DFT results

1. Sr3B2S6 (C2/c, #15): HSE06 calculated bandgap 3.30 eV
2. ZrPbO4 (P21, #4): r2SCAN calculated bandgap 1.84 eV
3. half-Heusler BiNiTb: HSE06 (remark: 4f levels left out) calculated bandgap 0.33 eV
4. Mg6Se5S (C2/m): an optimally tuned hybrid with spin-orbit coupling calculated bandgap 3.38 eV
5. TiCo (Pm-3m), no spin: r2SCAN+rVV10 calculated bandgap 0.00 eV [measured: TiCo (Pm-3m): band gap 0 eV (a metal, no gap)]
6. Zr5N6 (C2/m, #12): LDA calculated bandgap 0.00 eV
7. Co4UB (P6/mmm, #191): r2SCAN calculated bandgap 0.00 eV
8. Zn2SiTe4 (I-42m): G0W0 with spin-orbit coupling calculated bandgap 2.07 eV
9. double perovskite strontium aluminum tantalate (Fm-3m, #225): DD-r2SCANH with spin-orbit coupling calculated bandgap 6.23 eV
10. Hf5Ge3N (P63/mcm, #193), spin-unpolarized: r2SCAN calculated bandgap 0.00 eV
11. V18Ag7O48 (P1, #1): r2SCAN+U calculated bandgap 0.34 eV
12. Zn2K2O3 (P21/c, #14): HSE06 calculated bandgap 3.14 eV
13. ZrMoN (P4/nmm): PBEsol calculated bandgap 0.00 eV
14. 1T-hafnium diselenide (P-3m1, #164): DD-r2SCANH with spin-orbit coupling calculated bandgap 1.12 eV [measured: band gap 1.1 eV]
15. Li15Pb4 (I-43d): r2SCAN calculated bandgap 0.00 eV
16. hafnium titanate (P-1, #2): an optimally tuned hybrid with spin-orbit coupling calculated bandgap 5.28 eV [measured: HfTiO4 (orthorhombic, Pbcn): optical gap 3.42 eV (film, as deposited, indirect allowed transition, XPS Hf:Ti 0.48:0.52, optical absorption)]
17. ScCu8Ba15O24 (P1, #1): r2SCAN+U calculated bandgap 1.00 eV
18. Zn2SiO4-III (Pnma): r2SCANh calculated bandgap 4.36 eV [measured: Zn2SiO4 (willemite, R-3): band gap 5.4 eV]
19. Bi2Pd2Sr (P21/m, #11): HSE06 calculated bandgap 0.00 eV [measured: Bi2Pd2Sr (CaBe2Ge2 type, P4/nmm): band gap 0 eV (a metal, no gap)]
20. Nb3GaO9 (C2/c, #15): HSE06 calculated bandgap 4.93 eV
21. TlHo (Pm-3m, #221): r2SCAN (remark: 4f levels left out) calculated bandgap 0.00 eV
22. Ba16Sn7GeO32 (C2/m): r2SCANh calculated bandgap 4.27 eV
23. zinc(II) oxide: r2SCAN+rVV10 calculated bandgap 1.19 eV [measured: band gap 3.3 eV (adamantine, 300 K)]
24. Al2BiSe4 (P4/nnc, #126): HSE06 calculated bandgap 3.02 eV